{"formula": "AgAlS2", "sg": "P3m1, #156", "xc": "DFT-r2SCAN", "cell volume per atom [Å3/atom]": 18.3, "lab value": "volume 18.14 Å³/atom (diffraction)"}
{"formula": "GaAlN2", "sg": "Pmmn, #59", "case": "[010]–[001] shear strain: +4.5%", "xc": "DFT-r2SCAN", "lowest ω_opt(Γ) (< 0 if imaginary) [cm^-1]": 169.0, "average κ_L at 300 K [W/(m K)]": 17.05, "average κ_L at 300 K (isotopically pure) [W/(m K)]": 17.16}
{"formula": "Mg2Zn3S4Te", "sg": "R3m, #160", "xc": "DFT-r2SCAN", "unit-cell parameter a [Å]": 3.975, "unit-cell edge length c [Å]": 49.54, "mass density [g/cm³]": 3.679, "average nearest-neighbour interatomic distance [Å]": 2.395}
{"formula": "MnPdO4", "sg": "P-1, #2", "xc": "rVV10", "computed band-gap energy [eV]": 0.85}
{"formula": "Ca3Sc2O7", "sg": "I4/mmm, #139", "xc": "optPBE-vdW", "computed band-gap energy [eV]": 0.00}
{"formula": "Cd2Mg2STe3", "sg": "P3m1, #156", "xc": "DFT-HSE06", "computed smallest direct gap [eV]": 1.932}
{"formula": "Li3TaO4", "sg": "I-42m", "case": "on the lattice of Li3VO4", "xc": "DFT-r2SCAN", "remark": "without LO-TO splitting", "highest phonon wavenumber at q = 0 (without LO–TO splitting) [cm^-1]": 856}
{"formula": "orthorhombic PbBr2", "case": "at 2 GPa", "xc": "PET-OMAD-S (machine-learned potential)", "cell volume per atom [Å3/atom]": 27.8, "lab value": "PbBr2 (Pnma) at ambient pressure: volume 30.34 Å³/atom (diffraction)"}